* (001)-oriented Si surface, 6.8 Å slab, dangling bonds saturated with H: r²SCAN calculated smallest direct gap 1.926 eV; vs experiment: bulk Si (diamond, Fd-3m): smallest direct gap 3.4 eV (approximate)
* β-GaSe in #194: SCAN calculated band gap 1.26 eV; vs experiment: band gap 2.0 eV
* HfTaSi2 in #166, neutral silicon interstitial (Si_i), 28 atoms per supercell: PBEsol density of states within about 0.4 eV of the Fermi level 0.487 states/eV per atom
* (001)-oriented B20 ReSi surface, thickness t = 4.8 Å: r2SCAN+rVV10 calculated band gap 0.00 eV; vs experiment: bulk ReSi (FeSi type, P213): band gap 0 eV (a metal, no gap)
* (0001)-oriented InCu3O2 surface in #166, thickness t = 6.5 Å: PBE+U (remark: doubtful: it includes the strain energy of another functional's geometry) surface energy 0.20 J/m2
* MgCd2Hg3O6 in #8: SevenNet-l3i5 (machine-learned potential) volume 16.9 Å³/atom
* ordered Ga0.5Al0.5N, thin film exposing the (100) face, ~10 Å thick ({11-20} of the parent hexagonal lattice), outermost Al replaced by Sb: PBE ionization energy 5.12 eV
* InGa2P3 in #119: PBEsol calculated widest gap near the Fermi level 1.141 eV, calculated gap between filled and empty levels 1.141 eV
* Na3AsSe4 in #114: PET-OMAD-S (machine-learned potential) formation energy -0.67 eV/atom
* ordered Co2Hf0.5Zr0.5Si1.5Ge0.5 in #38: LDA calculated band gap 0.00 eV
* NbWS3Se in #8, atomically thin sheet, 1-layer-thick film: PBE+D3(BJ) density of states within about 0.2 eV of the Fermi level 0.471 states/eV per atom
* CdPbSe2 in #123: PET-OMAD-S (machine-learned potential) shear modulus (Hill average) 25.24 GPa, Young's modulus (Hill average) 65.81 GPa, energy of mixing from PbSe and CdSe in the Fm-3m structure 51.18 meV/atom, Poisson's ratio (Hill average) 0.304, longitudinal speed of sound in a polycrystal 3.393 km/s, transverse speed of sound in a polycrystal 1.802 km/s